DFT results

[DFT-r2SCAN] orthorhombic Ca-La-Pt compound Ca₂LaPt₃ in Cmmm, #65: maximum ρλ over the transport axes = 17.7 ×10⁻¹⁶ Ω m²
[DFT-r2SCAN] rhombohedral Sc₂NbC₂ (scandium niobium carbide) in R3̄m, #166: relative change in magnetic moment per unit volumetric strain, (dM/M)/(dV/V) = -0.57, bulk modulus = 125 GPa
[r2SCAN shifted to the HSE06 gap] triclinic Cs₂CdCr₄O₁₄·2H₂O in P1̄, #2: RI (long-wavelength limit) = 1.88, high-frequency relative permittivity = 3.52, refractive index at a wavelength of 589 nm = 1.94, Δn (long-wavelength limit) = 0.100, Δn at 589 nm = 0.108, constringence = 19
[DFT-r2SCAN] hexagonal Zr₆RhSe₂ (zirconium rhodium selenide) in P6̄2m, #189: unscreened Drude plasma frequency ħω_p = 3.24 eV, smallest eigenvalue of the unscreened plasma frequency tensor = 1.88 eV, energy of the lowest plasmon mode = 11.70 eV, Q_LSP (−ε′/ε″) at 633 nm = 0.08, opaque-surface solar absorptance α_sol = 39 %, visible transmittance T_vis at a film thickness of 10 nm = 20 %
[DFT-r2SCAN] tetragonal LaZn₄Si₃ (lanthanum zinc silicide) in P4/mmm, #123 (remark: metallic, and in good metals electrons carry most of the heat): B/G = 1.72, speed of sound (longitudinal) = 5.23 km s⁻¹, S-wave velocity V_S = 3.00 km s⁻¹, average elastic wave velocity v_m = 3.33 km s⁻¹, Debye temperature T_D = 379 K, theoretical minimum κ_L = 0.91 W/m-K
[r2SCAN + SOC] Rb2GeW3O12 in C2: valence-band spin-splitting energy = 0.00 meV, conduction-electron spin splitting = 180 meV
[DFT-r2SCAN] Pt4AlSi3 in Pm: Re(ε) at 633 nm = 11, optical dielectric constant (imaginary part, 633 nm) = 15
[r2SCAN+rVV10] orthorhombic Cu₂Rb₂SeS in Amm2, #38: cell volume per atom = 30.5 Å3/atom
[DFT-r2SCAN] monoclinic Ag₂TaF₈ (silver tantalum fluoride) in C2/m, #12: mean Ag spin moment together with the spin it induces in its surroundings = 0.50 Bohr magnetons
[DFT-r2SCAN] monoclinic Zr₂SeS₂ in C2/m, #12: 44 component of the elastic stiffness tensor in Voigt notation = 46.8 GPa, 55 component of the elastic stiffness tensor in Voigt notation = 64.4 GPa, 66 component of the elastic stiffness tensor in Voigt notation = 44.2 GPa, 15 component of the elastic stiffness tensor in Voigt notation = -27.1 GPa, 25 component of the elastic stiffness tensor in Voigt notation = 23.1 GPa, 35 component of the elastic stiffness tensor in Voigt notation = 3.3 GPa
[DFT-r2SCAN] tetragonal LiCoAs (lithium cobalt arsenide) in P4/nmm, #129: mean Bader basin volume V_Bader of Li = 3.6 Å3, mean Bader basin volume V_Bader of Co = 12.6 Å3, mean Bader basin volume V_Bader of As = 26.8 Å3
[r2SCAN+rVV10] triclinic C₁₀H₈N₂O in P1̄, #2: cell volume per atom = 9.8 Å3/atom; vs measured: volume 10.71 Å³/atom (294 K, diffraction)